compound	symmetry	case	theory	remark	result	measured
tetragonal Co2RhFe3	P4/mmm, No. 123	-	HISS	-	density of electronic states g(E) within roughly 0.2 eV on either side of the Fermi level 0.165 states/eV per atom; spin polarization P close to the Fermi level 18.63 %; highest spin moment of any atom 3.562 μ_B	-
(110)-oriented tetragonal Pt3RhRu4 surface	P4mm, No. 99	9.5 Å film	PBEsol	-	surface formation energy 2.9 J/m^2	-
tetragonal AlFe5V4	P4/mmm, No. 123	-	PBEsol+DMFT	-	largest screened d-shell local moment in the paramagnetic phase 0.880 μ_B; max. instantaneous d moment 1.903 μ_B; m*/m_band 1.946	-
Hf3CrAl3Ge2	P31m	neutral Hf vacancy, 27-atom cell	HSE06	-	density of electronic states g(E) within roughly 0.4 eV on either side of the Fermi level 0.324 states/eV per atom; spin polarization P close to the Fermi level -28.26 %; net spin magnetic moment per cell 5.122 μ_B; highest spin moment of any atom 3.063 μ_B	-
InNbO4	P2/c	Mo substituting for Nb, 1 in 4	HSE06	-	theoretical largest spacing between adjacent energy levels near the Fermi level 2.283 eV; theoretical energy gap between occupied and unoccupied states 1.773 eV; net spin magnetic moment per cell 1 μ_B; highest spin moment of any atom 0.820 μ_B	-
tetragonal Hg4CdS2Se3	I-4m2, No. 119	-	PET-OMat-S (machine-learned potential)	-	K0 44 GPa	-
(11-20)-oriented trigonal RuLaSbO6 surface	P312, No. 149	7.9 Å film	PBEsol	-	WF 5.2 eV	-
(010)-oriented monoclinic Rh2BaSi2 surface	P2_1/c, No. 14	13.3 Å film	r2SCAN	-	WF 3.4 eV	-
(10-10)-oriented hexagonal Ga2VZr6 surface	P-62m, No. 189	13.0 Å film	MACE-MPA-0 (machine-learned potential)	-	surface formation energy 1.5 J/m^2	-
(100)-oriented tetragonal Be2SrPAs surface	I4mm, No. 107	5.6 Å film	LDA	doubtful: it includes the strain energy of another functional's geometry	surface formation energy 1.3 J/m^2	-
(001)-oriented orthorhombic TlK2Br3 surface	Immm, No. 71	20.9 Å film	HSE12	-	theoretical direct band gap 4.787 eV	-
Ag2ZnSiO4	Pc	Re substituting for Zn, 1 in 4	PBEsol	doubtful: two programs disagree under PBEsol	net spin magnetic moment per cell 3 μ_B; highest spin moment of any atom 1.294 μ_B	-
cubic Ni4PdTi	F-43m, No. 216	In_Pd, 1 in 4	HSE06	-	ΔE_sub -0.5 eV	-
(11-20)-oriented trigonal barium nitride hydride surface	P-3m1, No. 164	7.7 Å film	r2SCAN	-	E_vac − E_CBM 0.9 eV	-
tetragonal Cu2NiMn	I4/mmm, No. 139	-	r²SCAN+rVV10	-	density of electronic states g(E) within roughly 0.4 eV on either side of the Fermi level 0.416 states/eV per atom; spin polarization P close to the Fermi level -20.41 %; highest spin moment of any atom 3.803 μ_B	-
(100)-oriented monoclinic Pt5Ta surface	C2/m, No. 12	12.6 Å film	r²SCAN+SOC	-	WF 5.2 eV	-
tetragonal RaPo3	P4/mbm, No. 127	Sb_Po (6-fold site), 1 in 24	PBEsol	doubtful	ΔE_sub 0.8 eV	-
(100)-oriented orthorhombic mercury selenide surface	Pmmn, No. 59	8.7 Å film	PBEsol	-	surface formation energy 0.2 J/m^2	-
monoclinic ordered MoSe1.5Te0.5	Pm, No. 6	nanosheet, 1 layer	HSEsol	-	theoretical direct band gap 0.489 eV	MoSe1.5Te0.5 (alloy, P63/mmc): optical gap = 1.42 eV (1 layer, photoluminescence peak)
tetragonal Pt2Mo5Nb	P-4m2, No. 115	-	PBEsol	-	ΔEf -0.2 eV atom⁻¹	-
YTa3N6	P21/m	As substituting for N (site 6 of 6), 1 in 24	HSE06	doubtful: the cells may differ in a second way, such as a distortion that only some of them made, so their differences needn't come from the stated change	lattice parameter c 9.333 Å; relative change in volume per atom 7.464 %	-
Pb6S2Se3Te	P3m1	neutral Pb vacancy (site 6 of 6), 36-atom cell, from the pure elements	optB88-vdW	doubtful: it includes the strain energy of another functional's geometry	formation energy E_f 2.4 eV	-
Ba4Sr3CaBi4	I-42m	-	PBEsol	doubtful: the cell and its end members may not have kept one structure	mixing energy relative to BaCaBi and BaSrBi in the P4/nmm structure 5.867 meV atom⁻¹	-
monoclinic niobium diarsenide	C2/m, No. 12	Cr_Nb, 16.7% Cr	r2SCAN	-	length of lattice vector a 9.328 Å; unit-cell parameter b 3.400 Å; lattice parameter c 7.798 Å; average distance from the dopant site to its 11 nearest neighbors 2.829 Å; relative change in volume per atom -1.609 %	-